First-principles data

Task: estimate the AM05 result for MgTl$_2$H$_4$ in I4/mmm.
Answer: density of states within about 0.2 eV of the Fermi level 0.053 states/eV per atom

As measured, Co (P63/mmc) has an ordered moment of 1.71 μB (powder, for Co).
Q: What does HSE06 give for hcp Co in P6$_3$/mmc?
A: The density of states within about 0.2 eV of the Fermi level is 0.495 states/eV per atom, the spin polarisation near the Fermi level is -62.05 % and the largest spin moment on one atom is 2.044 μB.

Task: estimate the HISS+SOC result for IrFeYSi$_2$ in I$\bar{4}$m2 ((001) plane strained biaxially by -1%).
Answer: density of states within about 0.2 eV of the Fermi level 0.263 states/eV per atom, energy relative to the unstrained cell 3.629 meV/atom and mean in-plane stress, positive in tension -3.825 GPa

Task: estimate the LDA result for MgCu3 in Pmmn.
Answer: density of states within about 0.2 eV of the Fermi level 0.286 states/eV per atom

Task: estimate the OFR2 result for rock-salt GaTe in Fm$\bar{3}$m.
Answer: density of states within about 0.2 eV of the Fermi level 0.391 states/eV per atom and mean Fermi velocity 11.49 10⁵ m/s

Q: What does r2SCAN give for Zn$_3$Pb$_2$SeTe$_4$ in Immm (at the lattice parameters of Pb$_2$Cd$_3$SeTe$_4$)?
A: The density of states within about 0.2 eV of the Fermi level is 0.150 states/eV per atom.

Task: estimate the vdW-DF-cx result for Cr6SnP in Pm-3.
Answer: density of states within about 0.2 eV of the Fermi level 0.919 states/eV per atom

Q: What does r2SCAN give for AlCuZr in Imma (remark: doubtful: two programs disagree under PBEsol)?
A: The density of states within about 0.2 eV of the Fermi level is 0.519 states/eV per atom and the largest spin moment on one atom is 0.719 μB.